Simulation summary

beta-SnS in Cmcm / HSE06 hybrid DFT / theoretical bandgap 0.56 eV; vs observed: SnS (Pnma): band gap 1.06 eV (single crystal, XPS and inverse photoemission)